How well do first-principles methods describe C7H7NO5U (P-1)?

Volume
- calculated, r2SCAN+rVV10: 10.23 Å³/atom
- experiment: 10.60 Å³/atom (100 K, diffraction)